Calculated properties

Tl3NbS4 [I-43m] | r2SCAN+rVV10 | net magnetic moment: 0.00 μB/atom
LiSnBr3 [Cm] | r2SCAN+rVV10 | formation energy: -1.14 eV/atom
Li2Zn3SiSb4 [I-42m] | DFT-PBEsol | density: 5.17 g/cm³
ThNi3Zn2 [Cmmm], element: Zn | PBEsol, harmonic | lowest optical phonon at Γ (negative if imaginary) by PBEsol: 73 cm⁻¹ | highest phonon at Γ without the LO shift by PBEsol: 293 cm⁻¹ | lowest phonon among the waves that double the cell (negative if imaginary) by PBEsol: 59 cm⁻¹ | most imaginary phonon (negative, or 0 if there is none) by PBEsol: 0 cm⁻¹ | top of the phonon spectrum by PBEsol: 307 cm⁻¹ | mean phonon frequency by PBEsol: 153 cm⁻¹
SmInO3 [P63cm] | DFT (r2SCAN) | largest coupling of a longitudinal thickness vibration: 0.0 % | largest longitudinal piezoelectric strain coefficient: 0.6 pC/N | largest longitudinal piezoelectric stress coefficient: 0.08 C/m² | largest transverse coefficient e31,f of a clamped film: 0.07 C/m² | largest longitudinal piezoelectric voltage coefficient: 5.4 mV m/N | largest harvesting figure e31,f²/ε: 0.0 GPa
AuBe [P213] | DFT (r2SCAN) | volume: 12.9 Å³/atom; vs experiment: volume 12.71 Å³/atom (diffraction)
SrBiO2Cl [I4mm] | HSE06 with spin-orbit coupling | excess of the least direct gap over the band gap with spin-orbit coupling in HSE06: 0.29 eV | valley splitting of the valence edge in HSE06: 8 meV
Ga2S3 [C2] | r2SCAN+rVV10 | density: 3.62 g/cm³ | energy above competing phases: 53 meV/atom | cohesive energy: 3.82 eV/atom; vs experiment: Ga2S3 (Cc): density 3.75 g/cm³, cohesive energy 3.92 eV per atom (heats of formation)
Sr2MgWO6 [Fm-3m] | DFT (r2SCAN) | formation energy: -3.01 eV/atom
LiZnN [P63mc] | rev-vdW-DF2 | formation energy: -0.28 eV/atom; vs experiment: LiZnN (F-43m): formation enthalpy -137 kJ/mol (powder, high-temperature oxide melt drop solution calorimetry)
Ca4IrN3 [P21/m] | DFT-PBEsol | density: 4.64 g/cm³ | states at Fermi level: 0.10 per eV per atom
Zr2S [Pnnm] | r2SCAN+rVV10, for the best-conducting or the mean polarisation (remark: above a zero of ε1 at 4.17 eV that is too damped to count) | energy of the lowest plasmon for the best-conducting or the mean polarisation: 19.86 eV